{"compound": "GeBiSbTe4", "space_group": "R3m, no. 160", "method": "rev-vdW-DF2", "volume [Å³/atom]": 31.9}
{"compound": "B2 FeCo", "observed": "volume = 11.66 Å³/atom (diffraction)", "method": "PBEsol", "volume [Å³/atom]": 11.1}
{"compound": "wurtzite copper monochloride", "space_group": "P63mc, no. 186", "system": "under uniaxial strain of +1.6% in the [1-100] direction, other dimensions fixed", "observed": "unstrained CuCl (F-43m): electron mass = 0.43 m_e", "method": "RPBE", "mean electron mass [m_e]": 0.25}
{"compound": "MnBiS2Cl", "space_group": "C2/m", "method": "PBE+U", "net moment [μB/atom]": 1.00}
{"compound": "ZrTiSn2S8", "system": "two-dimensional (2D) nanosheet, +4% in-plane biaxial strain", "method": "PET-OMAD-S (machine-learned potential)", "energy relative to the unstrained cell [meV/atom]": 27.55, "mean in-plane stress, positive in tension [N/m]": 2.701}
{"compound": "AgInCl4", "space_group": "C2/m, no. 12", "method": "r²SCAN", "calculated band gap [eV]": 2.23}
{"compound": "InGa5P5Sb", "space_group": "P3m1, no. 156", "method": "LDA", "energy of formation [eV/atom]": -0.27}
{"compound": "Li3Ti8O16", "space_group": "P-4m2", "system": "+1.5% uniaxial strain along [001]", "method": "CHGNet 0.3.0 (machine-learned potential)", "volume [Å³/atom]": 11.3}
{"compound": "K2PdC2", "space_group": "P-3m1", "observed": "optical gap = 2.55 eV (at the absorption edge's inflection point, at an unstated temperature, by diffuse reflectance, on a powder)", "method": "HSE06@PBE", "calculated band gap [eV]": 2.31}
{"compound": "WGe", "space_group": "P-6m2, no. 187", "method": "r²SCAN", "volume [Å³/atom]": 15.9}
{"compound": "wurtzite zinc monoselenide", "observed": "volume = 22.39 Å³/atom (diffraction)", "method": "PBE+D3(BJ)", "volume [Å³/atom]": 22.8}
{"compound": "LaYSc2O6", "space_group": "R32, no. 155", "system": "under 2 GPa pressure", "method": "PBE", "change in volume [%]": -1.318}